Simulation summary

As measured, LiNbO3 (rhombohedral, R3c) has a formation enthalpy of -1342 kJ/mol (powder, 298 K, oxide melt solution calorimetry with thermochemical cycle). When tetragonal lithium niobate [P4/mbm, #127] is calculated with MS2 (remark: doubtful: it includes the strain energy of another functional's geometry), the enthalpy of formation is -2.46 eV atom⁻¹.
Experiment gives TiN (Fm-3m) a formation enthalpy of -80.5 kcal/mol, or -1.75 eV/atom (face-centred cubic). When rock-salt titanium nitride [Fm3̄m, #225] is calculated with DFT-PBEsol, the enthalpy of formation is -1.96 eV atom⁻¹.
When orthorhombic platinum cobalt silicide PtCo₅Si₃ [Amm2, #38] is calculated with DFT (LDA) (remark: doubtful: it includes the strain energy of another functional's geometry), the enthalpy of formation is -0.43 eV atom⁻¹.
We ran PBE+U on cubic Eu₄PdGa₁₂ intermetallic [Im3̄m, #229] and found that its enthalpy of formation is -0.43 eV atom⁻¹.
When SnCoPF [P4/mmm] is calculated with DFT-PBE, the enthalpy of formation is -0.38 eV atom⁻¹.
We ran DFT-PBE on tetragonal RuNi intermetallic [P4/mmm, #123] and found that its enthalpy of formation is 0.16 eV atom⁻¹.
We ran PBE+D3(BJ) on rhombohedral InGaNAs [R3m, #160] and found that its enthalpy of formation is -0.09 eV atom⁻¹.
When monoclinic indium aluminum antimonide In₃Al₅Sb₈ [Cm, #8] is calculated with DFT-PBEsol, the enthalpy of formation is -0.10 eV atom⁻¹.
As measured, SiC (F-43m) has a formation enthalpy of -73.1 kJ/mol (give or take 0.033, at 298 K). When hexagonal silicon carbide [P6₃/mmc, #194] is calculated with DFT (r2SCAN) (remark: doubtful), the enthalpy of formation is 0.50 eV atom⁻¹.
When orthorhombic Cd₂Ge₂S₃Te [Pmmm, #47] is calculated with DFT (r2SCAN), the enthalpy of formation is -0.30 eV atom⁻¹.
We ran DFT (LDA) on TiNbCo3Al3 [R-3m] (remark: doubtful: it includes the strain energy of another functional's geometry) and found that its enthalpy of formation is -0.29 eV atom⁻¹.
We ran DFT-PBEsol on In5Al2GaSe8 [C2] and found that its enthalpy of formation is -0.52 eV atom⁻¹.
When orthorhombic hafnium zirconium vanadium oxide HfZr₂VO₈ [Amm2, #38] is calculated with r2SCAN+rVV10 (remark: doubtful: it includes the strain energy of another functional's geometry), the enthalpy of formation is -3.49 eV atom⁻¹.
When hexagonal Al₃PAs₂ [P6₃mc, #186] is calculated with DFT-PBEsol, the enthalpy of formation is -0.47 eV atom⁻¹.
We ran DFT-PBE on gamma-TiH [P42/mmc] and found that its enthalpy of formation is -0.37 eV atom⁻¹.
When orthorhombic CoPtGeSi [Pmm2, #25] is calculated with MS2 (remark: doubtful: it includes the strain energy of another functional's geometry), the enthalpy of formation is -0.26 eV atom⁻¹.